Simulation summary

Crystal; Symmetry; System; lab value; Functional; Remark; Result
Nb4Mn; I4/m; -; -; hybrid DFT (HSE06); -; "elastic constant C33 295.7 GPa; elastic constant C44 48.71 GPa; VRH Poisson's ratio 0.395; longitudinal acoustic velocity (polycrystalline average) 5.399 km s⁻¹; aggregate shear-wave velocity V_S 2.254 km s⁻¹; Debye temperature from elastic constants 298.3 K"
CaCuAs; P63/mmc; -; -; DFT (r2SCAN); -; "shear modulus (VRH average) 48.91 GPa; Young's modulus E in the Hill approximation 119.1 GPa; elastic constant C11 177.2 GPa; elastic constant C12 48.36 GPa; elastic constant C13 31.60 GPa; elastic constant C33 92.50 GPa"
Nb2MoZn; P4/mmm; -; -; optB88-vdW; -; mean atomic volume 16.5 Å³ per atom
BaSr2MgTe4; P2/m; -; -; hybrid DFT (HSE06); -; theoretical band gap 2.07 eV
Ta3B4; Immm; -; density 13.6 g/cm³ (δ, orthorhombic, theoretical density), a = 3.133 Å (on the paper's own axes); DFT (r2SCAN); -; "density 13.49 g/cm³; mean nearest-neighbor separation 2.063 Å; a 3.135 Å; cell parameter along the b axis 3.285 Å; unit-cell edge length c 14.01 Å; d_avg (Ta site to first-shell neighbours) 2.426 Å"
Li2AlBSe4; I-4; -; -; HISS; -; theoretical min. direct gap 3.780 eV
Nb3C; Cmcm; -; -; optB86b-vdW; -; D(E) averaged from about 0.2 eV below to about 0.2 eV above E_F 0.484 states/eV per atom
CdAl2Se4; I-42m; -; -; PET-OMAD-S (machine-learned potential); -; ΔE_f -0.76 eV per atom
HfTaSi2; P4/mmm; -; -; DFT (r2SCAN); -; "D(E) averaged from about 0.2 eV below to about 0.2 eV above E_F 0.570 states/eV per atom; ⟨v_F⟩ 5.665 10⁵ m/s; isotropically averaged Drude plasma energy 7.073 eV; basal-plane Drude plasma energy ħω_p 7.217 eV; c-axis Drude plasma frequency 6.776 eV; (ρλ)_avg over directions 7.541 10⁻¹⁶ Ω m²"
Mg6IrAg2; P-3m1; on the lattice of Mg6IrRh2; -; hybrid DFT (HSE06); -; D(E) averaged from about 0.2 eV below to about 0.2 eV above E_F 0.301 states/eV per atom
MnAgZnIn; P4mm; -2.25% uniaxial strain along [110]; -; hybrid DFT (HSE06); doubtful: it relaxed to a cell whose proportions differ from the given one's by over 8%; theoretical band gap 0.00 eV
ordered Ta0.5Nb0.5OI2; Cm; -; -; HSE06+D3; -; theoretical band gap 1.65 eV